DFT results

Crystal & Space group & System & Functional & Average volume per atom [Å³ per atom] & measured \\
\hline
NiInCaO4 & P212121 & - & PBE+U & 13.6 & - \\
BiAs2Te3 & P-3m1 & - & SCAN+rVV10 & 28.2 & - \\
Bi3SbSe2Te4 & Pm & - & rev-vdW-DF2 & 32.4 & - \\
Hg3Cd3SSe5 & P3m1 & - & vdW-DF-cx & 29.0 & - \\
SnLa3O2 & I4/mmm & - & DFT (PBEsol) & 22.9 & - \\
Cd2ZnV & P4/mmm & - & MACE-MPA-0 (machine-learned potential) & 17.9 & - \\
WMo3Mg4N8 & Imm2 & - & DFT (r2SCAN) & 9.7 & - \\
Ag4PdCu3 & C2/m & - & SevenNet-0 (machine-learned potential) & 15.5 & - \\
CsICl6 & R-3 & - & hybrid DFT (HSE06) & 34.0 & - \\
molybdenum diphosphide & Cmc21 & - & HISS & 14.3 & - \\
Ag2MnSiSe4 & I-4 & - & PET-OMat-S (machine-learned potential) & 25.3 & - \\
Al2La6NO & Fm-3m & (110) biaxial strain, ε = -2% & DFT (PBEsol) & 24.3 & - \\
Zr6Hf2ON & I4/mmm & - & SevenNet-l3i5 (machine-learned potential) & 19.0 & - \\
Cd3MgO4 & P-4m2 & - & hybrid DFT (HSE06) & 15.2 & - \\
C12H8AuN5O3 & C2 & - & rVV10 & 11.3 & - \\
Ga2AlIn2P4As & Cm & uniaxially strained by -1.2% along [100] & PET-OMat-S (machine-learned potential) & 23.3 & - \\
MgGaZn2 & Pmma & uniaxially strained by +2% along [001] & hybrid DFT (HSE06) & 17.3 & - \\
SnHgAu2S2Te2 & Fmm2 & - & PET-MAD-S 1.6 (machine-learned potential) & 28.5 & - \\
silver metavanadate & C2/m & - & DFT (r2SCAN) & 14.3 & AgVO3 (C2/c): volume = 14.08 Å³/atom (diffraction) \\
Sn5Ge10C & P3m1 & - & DFT (PBEsol) & 24.9 & - \\
Cu4Ni3Ir & I4/mmm & at a pressure of 15 GPa & DFT (PBEsol) & 10.7 & - \\
TiSrH4 & R-3m & at a pressure of 8 GPa & r²SCAN+SOC & 9.7 & - \\
Pt7Fe2 & P-31m & - & DFT (PBEsol) & 14.4 & - \\
ZnHgTe2 & P63mc & - & WC & 31.1 & - \\